DFT results

When ordered In$_{0.5}$Al$_{0.5}$P (P3m1) (on the lattice of GaAlP2) is calculated with DFT-PBE, the calculated E$_g$^dir is 1.920 eV. In experiments on In0.5Al0.5P (alloy, F-43m), the smallest direct gap is 2.61 eV (film, 6e+17 carriers per cm³, p-type cladding layer in laser structure, photoreflectance).
When ordered Cd$_{0.5}$Zn$_{0.5}$Se (Pmn2$_1$) is calculated with HSE06@PBE, the calculated E$_g$^dir is 1.542 eV. In experiments on Cd0.5Zn0.5Se (alloy, F-43m), the band gap is 2.1 eV (experimental value quoted from Adachi's 2009 compilation).
We ran DFT-HSE06 on rhombohedral BFO and found that its calculated E$_g$^dir is 3.360 eV and its largest atomic spin magnetic moment is 4.110 μ_B. Experimentally, BiFeO3 (R3c) has an ordered moment of 3.8 μB (for Fe, approximate).
We ran HSE06@PBE on RbSrLaMoO$_6$ (F$\bar{4}$3m) and found that its calculated E$_g$^dir is 3.688 eV.
We ran DFT-r2SCAN on HfSnGe2O8 (I-4m2) and found that its calculated E$_g$^dir is 2.694 eV.
We ran PBE0 on rock salt calcium sulphide and found that its calculated E$_g$^dir is 5.609 eV. Experiment gives it a smallest direct gap of 5.34 eV (NaCl type, single crystal, 2 K, direct gap at X point).
We ran GW (G₀W₀@LDA) on zinc-blende GaP (F-43m) (on the lattice of AlP) and found that its calculated E$_g$^dir is 2.307 eV. Measurements on unstrained GaP (F-43m) find a smallest direct gap of 2.9 eV (0 K).
We ran PBE+D3(BJ) on HfCl4 (P2/c) (+0.5% uniaxial strain along [001]) and found that its calculated E$_g$^dir is 3.889 eV.
When HCdOBr (P6$_3$mc) is calculated with HSE06@PBE, the calculated E$_g$^dir is 2.671 eV.
When the lead calcium tin oxide PbCaSn$_2$O$_6$ (P4/mmm) is calculated with HSE06@PBE, the calculated E$_g$^dir is 3.400 eV.
When Zn$_3$SeTe$_2$ (Cmc2$_1$) (+4.5% biaxial strain in the (001) plane) is calculated with vdW-DF-cx, the calculated E$_g$^dir is 0.668 eV.
When CaMgFeH6 (F-43m) is calculated with DFT (LDA), the calculated E$_g$^dir is 1.480 eV.
When silver tantalate (Pm$\bar{3}$m) (+4.5% biaxial strain in the (001) plane) is calculated with GLLB-SC, the calculated E$_g$^dir is 4.123 eV.
When the hafnium zirconium tin sulfide HfZrSnS$_6$ (P3m1) is calculated with DFT (LDA), the calculated E$_g$^dir is 1.403 eV.
We ran DFT-HSE06 on copper gallium oxide (P6$_3$/mmc) (on the lattice of CuAlO2) and found that its calculated E$_g$^dir is 3.671 eV. As measured, unstrained CuGaO2 (Pna21) has a band gap of 1.47 eV (powder, diffuse reflectance absorption edge).
When PbSc2Te4 (I-4m2) (at 3 GPa) is calculated with revPBE, the calculated E$_g$^dir is 0.502 eV.